First-principles data

Crystal; Space group; System; Functional; Remark; Result; measured
Cd3GeS3Te; Amm2; -1.5% biaxial strain in the (001) plane; HLE17; -; theoretical smallest valence-to-conduction band gap at the same k-point 2.055 eV; -
Fe1 Mn1 Ni3 Pd2 Pt1; No. 6; at 4.5 GPa; r2SCAN; -; "density of states within about 0.2 eV of the Fermi energy 0.719 states/eV per atom; spin polarization near the Fermi level -58.96 %; maximum local spin moment 3.738 μB"; -
rock-salt uranium monoantimonide; -; -; PET-OMat-S (machine-learned potential); -; atomic volume 30 Å³ per atom; volume 29.45 Å³/atom (diffraction)
Hf2 O8 Ta1 Ti1; No. 12; -; r2SCAN; -; ΔEf -3.5 eV per atom; -
C1 Ge3 Si2; No. 8; -; PBEsol; -; ΔEf 0.3 eV per atom; -
Mo1 Ti3; No. 71; -; LAK; doubtful: it includes the strain energy of another functional's geometry; ΔEf 0.0 eV per atom; -
Pt1 S1 Se1; No. 166; R-3m atomic arrangement with 38% mixed pairs; PET-OMat-S (machine-learned potential); doubtful: it includes the strain energy of another functional's geometry; ΔEf -0.4 eV per atom; -
Fe2 Mn1 Si1; No. 225; +1.5% (001) biaxial strain; HSE06; -; theoretical energy gap 0.0 eV; -